Q: What does anisotropic Eliashberg theory in r2SCAN give for Cu5As in Cmmm?
A: The anisotropic Migdal–Eliashberg critical temperature T_c calculated with r²SCAN is 0.1 K.

Task: estimate the r2SCAN meta-GGA result for the (10-1) surface of Mn2GaGe in P21.
Answer: workfunction 4.64 eV

Task: estimate the HSE06+D3 result for monogermane in P2_12_12_1.
Answer: highest Γ-point phonon frequency without LO–TO splitting (HSE06) 2192 cm⁻¹, HSE06 intensity of the strongest IR band as a share of the total IR intensity 18 %, band strength A of the most intense infrared absorption with the HSE06 hybrid functional 231 km/mol per formula unit, total IR intensity per unit volume (HSE06) 20.18 km/mol per Å³ and wavenumber of the most intense infrared band calculated with HSE06 786 cm⁻¹

Task: estimate the r2SCAN meta-GGA result for Na2CuO2 in Cmc2_1.
Answer: maximum local moment m_max 0.60 μB, μ_0M 0.00 T and energy gain of the FM state over the most stable alternative spin configuration -12 meV per magnetic atom

Task: estimate the r2SCAN+rVV10 result for the h-yttrium indate (11-20) surface.
Answer: ionisation energy 5.99 eV

Task: estimate the r2SCAN+rVV10, for the best-conducting or the mean polarisation result for Bi3In3Se8 in R-3m (remark: above a zero of ε1 at 0.98 eV that is too damped to count).
Answer: lowest plasmon energy for the most conductive or the average polarisation 14.81 eV

Task: estimate the r2SCAN with independent particles and HSE06's gap, at 589 nm result for Ti2SnO6 in P-31m (gap: HSE06, wavelength: 589, thickness: 500).
Answer: sub-direct-gap refractive index n(589 nm) 2.35 and optical birefringence at λ = 589 nm (provided ħω is below the direct bandgap) 0.158

Task: estimate the r2SCAN meta-GGA result for MgCdGe2As4 in I-4.
Answer: formation enthalpy -0.26 eV per atom

Task: estimate the r2SCAN meta-GGA result for KAl2Ge2 in I4/mmm.
Answer: density 3.26 g/cm³, formation energy with respect to competing phases 9 meV per atom, atomization energy per atom 3.33 eV per atom and DOS at E_F 0.33 per eV per atom

Task: estimate the r2SCAN+rVV10 result for CoScTe in F-43m.
Answer: B_0 125 GPa

Q: What does Ziman's formula (on r2SCAN's electron-phonon coupling, with PBEsol's spin-orbit correction) give for Ta6O in C2/m?
A: The temperature coefficient of the phonon-limited resistivity at 300 K (r2SCAN, with any spin-orbit correction) is 0.365 % per K.

Q: What does HSE06 hybrid DFT give for Ca3MoO6 in R-3?
A: The magnetization M is 0.00 μB/atom.

Task: estimate the r2SCAN, of the electrons alone, at long wavelengths result for Mg3ZnO4 in Cm.
Answer: refractive index anisotropy (Δn) 0.023 and refraction index 1.759

Task: estimate the r2SCAN meta-GGA result for Na3MoO3F3 in R3.
Answer: V/N 13.1 Å³ per atom
Measurements on it find a volume of 13.31 Å³/atom (diffraction).

Task: estimate the r2SCAN, from the Fermi surface result for Sc3BSb in Pm-3m.
Answer: direction-averaged plasma frequency 3.01 eV

Task: estimate the r2SCAN meta-GGA result for SrY4Mg5 in P4/mmm.
Answer: B_0 38 GPa

Task: estimate the r2SCAN+rVV10 result for ZrW2O8 in C2/c.
Answer: rigidity modulus 50 GPa and Young's modulus 130 GPa

Q: What does r2SCAN meta-GGA give for Ba4In2O7 in P2_1/c?
A: The V/N is 18.2 Å³ per atom.

Q: What does r2SCAN, with independent particles give for V12Ge3Sb in Pmmm?
A: The thin-film extinction coefficient (k) at λ = 193 nm is 2.08, the 193 nm refractive index (RI) of the film is 1.89 and the thickness needed to block 193 nm light to OD 3 is 51 nm.

Q: What does r2SCAN meta-GGA give for the (10-12) surface of DyFe4Be in P6/mmm?
A: The surface energy σ is 2.12 J/m².

Q: What does r2SCAN+rVV10 give for the Sc2TlC (10-12) surface in P6_3/mmc?
A: The surface energy σ is 1.51 J/m².

Task: estimate the PBE0 result for monoclinic zirconium oxide.
Answer: V/N 11.7 Å³ per atom
Measurements on it find a volume of 11.70 Å³/atom (diffraction).

Q: What does r2SCAN+rVV10 for the defects, against the other code's G0W0 band edges give for ilmenite TiSnO3?
A: The p-type Fermi-level pinning energy relative to the G₀W₀ valence band maximum is 0.73 eV and the n-type dopability limit E_C − E_F (E_C from one-shot GW) is 0.35 eV.

Q: What does r2SCAN meta-GGA give for PaTaO5 in Pbcm?
A: The rigidity modulus is 75 GPa and the Young's modulus is 197 GPa.

Q: What does Boltzmann equation in r2SCAN+U give for sarcopside-type nickel orthophosphate?
A: The wave-like tunneling fraction of the lattice thermal conductivity at 300 K from the Boltzmann transport equation with r2SCAN+U is 4.00 % and the mean relative phonon linewidth at 300 K (BTE, r2SCAN+U) is 1.50 %.

Q: What does r2SCAN meta-GGA give for the Ba4ZnO (110) surface in Cmcm?
A: The surface energy σ is 0.34 J/m².

Q: What does G0W0@r2SCAN give for orthorhombic yttrium monoaluminate?
A: The calculated difference between the direct and fundamental G0W0 band gaps without excitonic effects is 0.00 eV.

Q: What does r2SCAN+rVV10 give for the MgCd2S3 (310) surface in Cmc2_1?
A: The surface energy σ is 0.60 J/m².

Task: estimate the r2SCAN meta-GGA result for ZrRhBi in F-43m.
Answer: magnetization M 0.00 μB/atom

Q: What does Boltzmann equation in the hybrid HSE06, with Zn's mass set to 24.3 give for Zn2InSbN4 in Pmn21 (temperature: 300, mass of: Zn, mass: 24.3)?
A: The average lattice thermal conductivity at 300 K from the Boltzmann transport equation (HSE06, mass of one element changed) is 45.62 W/(m K), the lattice thermal conductivity along the most conductive direction at 300 K from the Boltzmann transport equation (HSE06, atomic mass of one element changed) is 55.99 W/(m K), the lattice thermal conductivity along the least conductive direction at 300 K (BTE, HSE06, atomic mass of one element changed) is 36.97 W/(m K), the κ_L,max/κ_L,min at 300 K (HSE06 phonon BTE, mass of one element altered) is 1.51, the mean lattice thermal conductivity κ_l at 300 K from HSE06 Boltzmann transport, with all elements monoisotopic and one assigned a different mass is 46.36 W/(m K) and the HSE06-BTE average phonon linewidth normalized by frequency at 300 K with mass substitution on one element is 0.61 %.

Task: estimate the r2SCAN0 result for Ba4PtO6 in R-3c (remark: without LO-TO splitting).
Answer: highest-frequency Γ mode without LO–TO splitting 550 cm⁻¹

Task: estimate the r2SCAN meta-GGA result for NbV2C in C2/m.
Answer: B_0 214 GPa